First-principles data

Compound	Symmetry	Case	Theory	Remark	Calculated smallest direct gap [eV]	measured
hexagonal Li3As (trilithium arsenide)	P6/mmm	-	GLLB-SC	-	2.489	-
CsRb5Au2Ge8	Pmm2	-2.4% biaxial strain in the (001) plane, other dimensions held	PBE0@PBE	doubtful: the step to a band edge, which was taken from another method's bands, may not hold here	2.076	-
tetragonal YSi2NbO8	I-4m2	-	DFT (PBE)	-	2.791	-
tetragonal ordered W0.75Mo0.25O3	P4	-3% axial strain in the [001] direction	PBE0@PBE	-	2.670	-
GaN (gallium mononitride)	-	+1% equibiaxial strain in (0001)	HSE06@PBE	-	3.087	unstrained GaN (wurtzite, P63mc): band gap 3.44 eV (300 K)
orthorhombic GaB3N2P2	Pmm2	at a pressure of 4 GPa	HSE06 hybrid DFT	-	1.716	-
GeSi2O6	C2	+1.2% uniaxial strain along [001]	DFT-LDA	-	5.341	-
tetragonal BeLiAs	P4/nmm	under biaxial strain of +2.25% in the (110) plane, other dimensions fixed	GW (G0W0 from PBE)	-	2.043	-
tetragonal LaCuOSe (lanthanum copper oxyselenide)	P4/nmm	under biaxial strain of +3% in the (001) plane, other dimensions fixed	HSE03	-	2.436	unstrained LaCuOSe (tetragonal, P4/nmm): band gap 2.82 eV (direct)
monoclinic ordered Ge0.375Si0.625	Cm	-	DFT (PBEsol)	-	0.759	-
β-lead difluoride	-	under biaxial strain of +3% in the (111) plane, other dimensions fixed	GW (G0W0 from PBE)	-	6.513	unstrained PbF2 (cubic, Fm-3m): band gap 5.0 eV
Ba4PdO6	R-3c	+0.8% biaxial strain in the (10-10) plane	HSE06@PBE	-	2.891	-
rhombohedral ordered AlP0.5As0.5	R3m	at a pressure of 8 GPa	LAK	-	2.949	-
ferroelectric LiNbO3	R3c	+1.5% biaxial strain in the (0001) plane, other dimensions held	HSE06 hybrid DFT	-	4.897	unstrained LiNbO3 (R3c): smallest direct gap 3.8 eV (single crystal, optical absorption)
orthorhombic Al3P2As	C222	+1.6% equibiaxial strain in (001)	HSE06@PBE	-	2.013	-
orthorhombic ordered Sn0.75Ge0.25O2	Cmmm	+1% axial strain in the [010] direction	DFT (PBE)	-	0.691	-
InAlN2	R3m	at 6 GPa	revPBE	-	0.832	Al0.5In0.5N (alloy, wurtzite, P63mc): optical gap 2.56 eV (film, sputtered on sapphire, degenerate n-type 10^20-10^21 cm-3, Burstein-Moss shifted)
tetragonal GaInO3	I4/mcm	at a pressure of 5 GPa	HSE06@PBE	-	1.907	GaInO3 (β-Ga2O3 type, C2/m) at ambient pressure: band gap 3.3 eV (approximate)
SnSi3O8	C2	on the lattice of GeSi3O8	DFT (PBE)	-	3.528	-
orthorhombic Ba3B2N4 (barium nitridoborate)	P212121	+2.4% equibiaxial strain in (001)	PBE0@PBE	-	4.550	-
cubic BN (boron nitride)	Fm-3m	-	HSE06@PBE	-	7.353	BN (hexagonal (h-BN), P63/mmc): smallest direct gap 6.4 eV (film, 300 K, photocurrent spectroscopy)
ZnGaS2Cl	P2/m	at 4.5 GPa	HSE06 hybrid DFT	-	2.111	-
rhombohedral AuNaC2N2	R-3	-	HSE06 hybrid DFT	-	2.235	-
2H-copper(I) aluminate	P63/mmc	+2.4% equibiaxial strain in (0001)	PBE0	-	4.841	-